First-principles data

[DFT-HSE06] SrCuMg₂F₈ (Cmmm): net magnetic moment = 0.08 μB/atom
[PBEsol+DMFT] cubic BaFeO₃ (Pm3̄m), +2.4% uniaxial deformation along [001]: largest lasting moment of a d shell in the paramagnet = 3.822 μB, largest instantaneous moment of a d shell = 3.975 μB
[rVV10] C₁₆H₂₄F₄CuN₂ (C2) (remark: without LO-TO splitting): highest zone-center phonon frequency = 3112 cm-1
[DFT-r2SCAN] MnAu₉Cu₂ (P4/mmm): formation energy = -0.09 eV/atom
[DFT-PBEsol] Rb₂LaBiS₄ (P2/m), pressurized to 1 GPa: transverse speed of sound in a polycrystal = 2.255 km/s, elastic Debye temperature = 245.6 K
[DFT-PBEsol] SrAg₆As₂ (P4/mmm), pressurized to 6 GPa: density of states within about 0.2 eV of the Fermi level = 0.342 states/eV per atom
[r²SCAN+D3(BJ)] PtSSe (P3m1), pressurized to 1.5 GPa: volume = 18.9 Å³/atom
[DFT-r2SCAN] TaCoIr (P6₃/mmc): theoretical band gap = 0.00 eV
[SevenNet-l3i5 (machine-learned potential)] CeAu₆Si₂ (P4/mmm): shear modulus (Hill average) = 10.51 GPa, Young's modulus (Hill average) = 30.48 GPa, elastic constant C11 = 114.8 GPa, elastic constant C12 = 80.93 GPa, elastic constant C13 = 103.3 GPa, elastic constant C33 = 145.1 GPa
[DFT-HSE06] lithium hexahydridoplatinate(IV) (Li₂PtH₆) (Fm3̄m): lattice constant a = 6.662 Å, density = 4.830 g/cm³, mean distance to the nearest neighbour = 1.791 Å, shortest distance from H to its first shell of neighbours = 1.629 Å, longest distance from H to its first shell of neighbours = 1.629 Å; vs experimental value: a = 6.768 Å (295 K, powder X-ray diffraction)
[DFT (LDA)] U₂CoPtGe (Pmc2₁): net magnetic moment = 0.00 μB/atom
[DFT-r2SCAN] Ti4TaSi5 (P4/mmm): density of states within about 0.2 eV of the Fermi level = 0.544 states/eV per atom
[DFT-PBEsol] Na₄ZnP₂ (R3̄m): volume = 24.6 Å³/atom
[PET-OMat-S (machine-learned potential)] TaPd₆Al (P4/mmm) (remark: without LO-TO splitting): highest zone-center phonon frequency = 217 cm-1
[r²SCAN+rVV10] Zr₂SnS₆ (P3̄m1): theoretical band gap = 1.20 eV
[DFT-PBEsol] UAg₂ (Cmcm): net magnetic moment = 1.07 μB/atom